Formula & Symmetry & System & Functional & Remark & Result & experimental value \\
\hline
Al2MoO6 & P-31m & - & DFT-PBEsol & - & theoretical density 4.873 g/cm3; avg. NN distance r$_{NN}$ 1.900 Å; lattice parameter a 4.766 Å; cell length c 4.260 Å; average distance from the Al site to its 6 nearest neighbors 1.897 Å & - \\
trigonal SSeV & P-3m1, no. 164 & - & PBE+D3(BJ) & - & theoretical density 4.999 g/cm3; avg. NN distance r$_{NN}$ 2.384 Å; lattice parameter a 3.212 Å; cell length c 12.04 Å; average distance from the V site to its 6 nearest neighbors 2.410 Å & - \\
cubic ErPbZn & F-43m, no. 216 & -3% biaxial strain in the (001) plane & DFT-PBEsol & not the ground state & theoretical density 10.35 g/cm3; avg. NN distance r$_{NN}$ 2.842 Å; shortest center-to-vertex distance in the Zn coordination polyhedron 2.842 Å; d$_{max}$ from Zn to its first coordination shell 2.842 Å; relative change in the (001) interplanar spacing 2.060 % & - \\
orthorhombic As$_{2}$Fe & Pnnm, no. 58 & - & DFT-PBEsol & - & theoretical density 7.743 g/cm3; avg. NN distance r$_{NN}$ 2.328 Å; lattice parameter a 5.251 Å; b-axis lattice constant 5.912 Å; cell length c 2.841 Å; average distance from the Fe site to its 6 nearest neighbors 2.345 Å & density 7.4 g/cm³ (loellingite), a = 5.291, b = 5.987, c = 2.88 Å (powder XRD, on the paper's own axes) \\
tetragonal Ge$_{2}$Zn$_{3}$ & P4/mbm, no. 127 & - & DFT-PBE & - & theoretical density 6.169 g/cm3; avg. NN distance r$_{NN}$ 2.662 Å; lattice parameter a 6.813 Å; cell length c 3.960 Å; average distance from the Zn site to the atoms in its nearest-neighbour shell 3.118 Å & - \\
tetragonal CaGe$_{2}$Ru$_{2}$ & I4/mmm, no. 139 & - & DFT-PBE & - & theoretical density 6.988 g/cm3; avg. NN distance r$_{NN}$ 2.614 Å; lattice parameter a 4.284 Å; cell length c 10.04 Å; average distance from the Ru site to its 4 nearest neighbors 2.443 Å & - \\
trigonal MoO$_{9}$TeW & P-3m1, no. 164 & P-3m1 order with 0% unlike pairs & DFT-PBEsol & - & theoretical density 5.646 g/cm3; avg. NN distance r$_{NN}$ 1.889 Å; lattice parameter a 5.349 Å; cell length c 13.09 Å & - \\
monoclinic AlIn$_{5}$N$_{6}$ & Cm, no. 8 & - & DFT-PBE & - & theoretical density 6.290 g/cm3; avg. NN distance r$_{NN}$ 2.084 Å; lattice parameter a 12.89 Å; b-axis lattice constant 3.494 Å; cell length c 8.307 Å; conventional unit cell angle β 104.9 deg & - \\
orthorhombic AlInRu$_{2}$Sc$_{4}$ & Pmmm, no. 47 & - & DFT-PBE & - & theoretical density 5.755 g/cm3; avg. NN distance r$_{NN}$ 2.842 Å; lattice parameter a 3.305 Å; b-axis lattice constant 6.605 Å; cell length c 6.924 Å; average distance from the Ru site to its 8 nearest neighbors 2.786 Å & - \\
InGaO3 & R-3c & - & DFT-PBE & - & theoretical density 6.869 g/cm3; avg. NN distance r$_{NN}$ 2.025 Å; lattice parameter a 5.390 Å; cell length c 13.41 Å; average distance from the Ga site to its 6 nearest neighbors 2.012 Å & - \\
tetragonal Ca$_{2}$MnO$_{6}$Ti & P4/mmm, no. 123 & - & DFT (LDA) & not the ground state & theoretical density 4.407 g/cm3; avg. NN distance r$_{NN}$ 2.003 Å; lattice parameter a 3.755 Å; cell length c 7.453 Å; average distance from the Ca site to its 12 nearest neighbors 2.649 Å & - \\
rhombohedral AgAlAu & R3m, no. 160 & - & DFT-r2SCAN & - & theoretical density 10.95 g/cm3; avg. NN distance r$_{NN}$ 2.673 Å; lattice parameter a 2.987 Å; cell length c 19.54 Å; average distance from the Al site to its 12 nearest neighbors 2.837 Å & - \\